{"compound": "MoTiN2", "space_group": "P-3m1", "method": "DFT-PBE", "cell volume per atom [Å³/atom]": 9.9}
{"compound": "La3TeS2", "space_group": "I4/mmm", "method": "DFT-r2SCAN", "cell volume per atom [Å³/atom]": 28.6}
{"compound": "MoSi2-type Al2Fe", "method": "PET-OMat-S (machine-learned potential)", "cell volume per atom [Å³/atom]": 12.8}
{"compound": "ordered Si0.5Ge0.25Sn0.25", "space_group": "P3m1", "method": "DFT-r2SCAN", "cell volume per atom [Å³/atom]": 24.1}
{"compound": "Co2C", "space_group": "Pnnm", "experiment": "volume = 9.38 Å³/atom (diffraction)", "method": "DFT (LDA)", "cell volume per atom [Å³/atom]": 8.6}
{"compound": "Ge3CSi16", "space_group": "P1", "method": "SevenNet-l3i5 (machine-learned potential)", "cell volume per atom [Å³/atom]": 19.8}
{"compound": "chalcopyrite ZnSnAs2", "space_group": "I-42d", "experiment": "volume = 25.04 Å³/atom (diffraction)", "method": "PET-OMAD-S+D3(BJ) (machine-learned potential)", "cell volume per atom [Å³/atom]": 24.2}
{"compound": "B4PN3", "space_group": "P-43m", "method": "PET-MAD-S 1.6 (machine-learned potential)", "cell volume per atom [Å³/atom]": 7.4}
{"compound": "pyrochlore Zr2Nd2O7", "experiment": "volume = 13.86 Å³/atom (diffraction)", "method": "DFT-PBEsol", "cell volume per atom [Å³/atom]": 13.5}
{"compound": "rock-salt LuS", "space_group": "Fm-3m", "experiment": "volume = 18.85 Å³/atom (diffraction)", "method": "PBE+D3(BJ)", "cell volume per atom [Å³/atom]": 18.6}
{"compound": "H-LaBO3", "space_group": "P21/m", "experiment": "volume = 12.86 Å³/atom (diffraction)", "method": "CHGNet 0.3.0 (machine-learned potential)", "cell volume per atom [Å³/atom]": 13.1}
{"compound": "ordered Ga0.75Al0.25P0.75As0.25", "space_group": "R3m", "method": "DFT-PBEsol", "cell volume per atom [Å³/atom]": 20.8}
{"compound": "L10 ZnNi", "experiment": "volume = 12.19 Å³/atom (diffraction)", "method": "DFT (LDA)", "cell volume per atom [Å³/atom]": 11.0}
{"compound": "ordered Si0.5Ge0.5", "space_group": "Imm2", "method": "PET-OMat-S (machine-learned potential)", "cell volume per atom [Å³/atom]": 21.9}
{"compound": "delta-WN", "space_group": "P-6m2", "experiment": "volume = 10.23 Å³/atom (diffraction)", "method": "DFT-PBE", "cell volume per atom [Å³/atom]": 10.4}
{"compound": "In6As3SbP2", "space_group": "P31m", "method": "DFT-PBEsol", "cell volume per atom [Å³/atom]": 28.1}
{"compound": "In2AlGa3Sb6", "space_group": "Cm", "method": "DFT-r2SCAN", "remark": "doubtful: the cells may differ in a second way, such as a distortion that only some of them made, so their differences needn't come from the stated change", "cell volume per atom [Å³/atom]": 24.8}
{"compound": "TiGeO4", "space_group": "Cmmm", "method": "MACE-MPA-0 (machine-learned potential)", "cell volume per atom [Å³/atom]": 10.2}
{"compound": "Ta2Y5LaO14", "space_group": "C2/m", "method": "MACE-MPA-0 (machine-learned potential)", "cell volume per atom [Å³/atom]": 13.8}
{"compound": "GaBP2", "space_group": "P3m1", "method": "PBE+D3(BJ)", "cell volume per atom [Å³/atom]": 15.8}
{"compound": "KRb3Cs2Br6", "space_group": "Cmmm", "method": "DFT-r2SCAN", "cell volume per atom [Å³/atom]": 36.5}
{"compound": "MgNi", "space_group": "Pm-3m", "method": "DFT (LDA)", "cell volume per atom [Å³/atom]": 13.2}
{"compound": "Cu3CaSrO5", "space_group": "Imm2", "method": "MACE-MPA-0 (machine-learned potential)", "cell volume per atom [Å³/atom]": 12.2}
{"compound": "romarchite (SnO)", "experiment": "volume = 18.13 Å³/atom (296 K, diffraction)", "method": "DFT (LDA)", "cell volume per atom [Å³/atom]": 17.0}
{"compound": "half-Heusler SnPdTi", "space_group": "F-43m", "method": "MACE-MPA-0 (machine-learned potential)", "cell volume per atom [Å³/atom]": 20.0}
{"compound": "ordered Cd0.75Zn0.25S", "space_group": "Amm2", "method": "Stillinger-Weber (force field)", "cell volume per atom [Å³/atom]": 23.5}
{"compound": "La2GaAlO6", "space_group": "R-3", "method": "DFT (LDA)", "cell volume per atom [Å³/atom]": 11.0}
{"compound": "MgZnTe2", "space_group": "P3m1", "method": "PET-MAD-S 1.6 (machine-learned potential)", "cell volume per atom [Å³/atom]": 31.1}
{"compound": "BiCo2Zr2Sb", "space_group": "P-4m2", "method": "DFT-PBE", "cell volume per atom [Å³/atom]": 19.5}
{"compound": "karrooite (Ti2MgO5)", "experiment": "volume = 11.37 Å³/atom (diffraction)", "method": "DFT (LDA)", "cell volume per atom [Å³/atom]": 11.0}
{"compound": "Mg3Cd5Zn2S6Se4", "space_group": "P1", "method": "DFT-r2SCAN", "cell volume per atom [Å³/atom]": 24.5}
{"compound": "GaB3As4", "space_group": "P-43m", "method": "DFT-PBE", "cell volume per atom [Å³/atom]": 16.2}